First-principles data

compound, symmetry, functional, remark, magnetic moment per atom [μB/atom], lab value
hexagonal AuReN2, "P63/mmc, hexagonal", r2SCAN, -, 0.0, -
orthorhombic Ag2O, "Ibam, orthorhombic", r2SCAN, -, 0.0, -
monoclinic TeSeO4, "P21, monoclinic", optB88-vdW, -, 0.0, -
olivine-type CaMnGeO4, -, r2SCAN+U, -, 0.0, -
cubic Ni2GaSi, "Fm-3m, cubic", r2SCAN, -, 0.0, -
tetragonal W8TcSi, "P4mm, tetragonal", r2SCAN, -, 0.0, -
tetragonal Pb12Ti11TcO35Cl, "P4mm, tetragonal", r2SCAN, -, 0.0, -
CsGe6Nb24Te24, P-62m, r2SCAN+rVV10, -, 0.0, -
orthorhombic CsRbPdGe2, "Pmma, orthorhombic", r2SCAN+rVV10, -, 0.0, -
cubic Ba8CaAg3Bi4O24, "Pm-3m, cubic", r2SCAN+rVV10, -, 0.0, -
orthorhombic Mn3AlC, "Cmcm, orthorhombic", r2SCAN, -, 1.6, "Mn3AlC (Pm-3m): net moment 0.72 μB/atom (extrapolated to 0 K, from the saturation magnetisation, on an induction-melted alloy)"
monoclinic CoRuSi2, "P21, monoclinic", r2SCAN, the magnetic order is undecided, 0.0, -
CaGa, I41/amd, r2SCAN, -, 0.0, -
orthorhombic WSi2, "Fddd, orthorhombic", r2SCAN, -, 0.0, -
TiAs2O7, P21/c, HSE06, -, 0.0, -
monoclinic Pr4Cu2Te3, "C2/m, monoclinic", r2SCAN, 4f moments left out, 0.0, -
orthorhombic Cs2NaGaAs2, "Ibam, orthorhombic", HSE06+D3, -, 0.0, -
Ti4Ge2N3, P-3m1, r2SCAN, -, 0.0, -
monoclinic Ti2V3C4, "C2/m, monoclinic", r2SCAN, -, 0.0, -
tetragonal Cu4Te3S, "I-42m, tetragonal", r2SCAN+rVV10, -, 0.0, -
monoclinic Zn7HfTaO4N5, "Cc, monoclinic", HSE06, -, 0.0, -
rhombohedral Hf35TlSn3GeC28Sb10, "R3, rhombohedral", r2SCAN, -, 0.0, -
tetragonal Ba3SrF8, "I4/mmm, tetragonal", r2SCAN, -, 0.0, -
α-SnS, -, vdW-DF3-opt2, -, 0.0, -